Calculated properties

We ran DFT (PBE) on ScAlO3 in R3c and found that its V/N is 10.1 Å³ per atom. Experimentally, ScAlO3 (Pnma) has a volume of 9.30 Å³/atom (293 K, diffraction).

We ran DFT (PBE) on tetragonal BaFe2As2 in I4/mmm (-1% biaxial strain in the (001) plane) (remark: doubtful) and found that its V/N is 19.6 Å³ per atom. In experiments on unstrained BaFe2As2 (I4/mmm), the volume is 20.43 Å³/atom (293 K, diffraction).

We ran DFT (PBE) on ZnSnO₃ in C2/m, no. 12 and found that its V/N is 12.8 Å³ per atom.

We ran MACE-MPA-0+D3(BJ) (machine-learned potential) on InGa₃Se₂S₂ in P3m1, no. 156 (uniaxial [11̄00] strain of +1.5%) and found that its V/N is 24.9 Å³ per atom.

When Nb₃AsP₂ in Cm, no. 8 (ordered Cm structure with 50% unlike-atom pairs) is calculated with DFT (PBE), the V/N is 16.5 Å³ per atom.

We ran DFT (PBE) on B2 YZn ((111) biaxial strain, ε = +2%) and found that its V/N is 23.7 Å³ per atom. As measured, unstrained YZn (Pm-3m) has a volume of 22.56 Å³/atom (diffraction).

We ran DFT (PBEsol) on ordered Cd₀.₈Zn₀.₂Te in Cm, no. 8 ((001) biaxial strain, ε = -0.5%) and found that its V/N is 32.4 Å³ per atom.

We ran DFT (r2SCAN) on InS in Fm-3m and found that its V/N is 22.3 Å³ per atom. Measurements on InS (Pnnm) find a volume of 23.29 Å³/atom (diffraction).